NaLa(SO4)2 (P-1): theory against experiment

Volume. In the lab it is 12.27 Å³/atom (diffraction). Calculations give 12.55 Å³/atom with r2SCAN, 12.31 Å³/atom with r2SCAN+rVV10 and 12.73 Å³/atom with HSE06.